rocksalt titanium(IV) carbide (space group Fm-3m), ε_[001] = +0.75%, uniaxial
functional: r²SCAN
volume: 10 Å³/atom
experimental value: unstrained TiC (Fm-3m): volume 10.13 Å³/atom (diffraction)

Cd2Zn3Se4Te (space group Imm2)
functional: GGA-PBEsol
volume: 26 Å³/atom

tetragonal Cu5TiSb (space group P4/mmm)
functional: WC
volume: 15 Å³/atom

tetragonal Au4Pt (space group I4/m), biaxially strained by +1.5% in the (100) plane
functional: PET-OMAD-S (machine-learned potential)
volume: 17 Å³/atom